Calculated properties

According to r²SCAN, ZnAl$_{2}$ (P$\bar{3}$m1) (-1% biaxial strain in the (0001) plane) (remark: doubtful: the k-mesh, or the interpolation on it, may be too coarse) has a lowest q = 0 optical phonon frequency ν$_{opt}$ (minus sign if imaginary) of 98.82 cm-1. According to GGA-PBE, a nanosheet of gallium(II) sulfide (GaS) has a lowest q = 0 optical phonon frequency ν$_{opt}$ (minus sign if imaginary) of 68.29 cm-1. At the GGA-PBE level, a sheet of MnPSe3 (remark: not the ground state) shows a mean distance to the closest neighbouring atom of 2.322 angstrom, an out-of-plane distance between the outermost atoms of 3.408 angstrom, a lattice parameter along the a axis of 6.401 angstrom and a mean distance between the Se site and its first-shell neighbors of 2.221 angstrom. According to SevenNet-0 (machine-learned potential), ScCd$_{2}$InO$_{5}$ (P6$_{3}$/mmc) has an enthalpy of formation of -1.8 eV per atom. At the r²SCAN level, rutile WO2 (P42/mnm) (remark: doubtful) shows a near-Fermi-level density of states (DOS, window half-width ≈ 0.2 eV) of 0.240 states/eV per atom. According to DFT-LDA, CuHFCl (R3m) (-1% biaxial strain in the (0001) plane) has a V/N of 15 Å^3/atom. According to SevenNet-l3i5 (machine-learned potential), a sheet of Bi2Te3 (+1% biaxial strain in its plane) has a strain energy per atom of 1.033 meV atom⁻¹ and a mean in-plane stress (σ$_{xx}$ + σ$_{yy}$)/2 (negative in compression) of 0.480 N/m. At the GFN1-xTB (tight binding) level, In$_{4}$PAs$_{2}$Sb (Amm2) shows a V/N of 29 Å^3/atom. At the AM05 level, FeMn$_{2}$SnO$_{6}$ (R3) (remark: not the ground state) shows a near-Fermi-level density of states (DOS, window half-width ≈ 0.2 eV) of 0.750 states/eV per atom, a spin polarization ratio near the Fermi energy of -64.98 % and a largest on-site spin moment of 4.358 μB. At the DFT-LDA level, 1T-titanium diselenide (at 6 GPa) shows a near-Fermi-level density of states (DOS, window half-width ≈ 0.2 eV) of 0.331 states/eV per atom and an average band velocity magnitude at E$_{F}$ of 5.021 10⁵ m/s. According to PET-OMat-S (machine-learned potential), PbFe$_{2}$ZrO$_{6}$ (R3) has a V/N of 12 Å^3/atom. At the PET-MAD-S 1.6 (machine-learned potential) level, SnGeO4 (P21/c) (+1.6% biaxial strain in the (001) plane, other dimensions held) shows a lowest q = 0 optical phonon frequency ν$_{opt}$ (minus sign if imaginary) of 69.78 cm-1. According to SCAN, elemental silver (Ag) (Fm$\bar{3}$m) has a V/N of 17 Å^3/atom. Experimentally, it has a volume of 17.06 Å³/atom (diffraction). According to GGA-PBEsol, Ca2PbMnO6 (I4/m) has a magnetic moment per atom of 0.3 μB/atom. At the PW91 level, cubic scandium mononitride shows a V/N of 11 Å^3/atom. Experimentally, ScN (Fm-3m) has a volume of 11.39 Å³/atom (diffraction). At the r2SCAN+D4 level, InSb (P4/nmm) (remark: doubtful: it relaxed to a cell whose proportions differ from the given one's by over 8%) shows a near-Fermi-level density of states (DOS, window half-width ≈ 0.2 eV) of 0.246 states/eV per atom and an average band velocity magnitude at E$_{F}$ of 5.390 10⁵ m/s.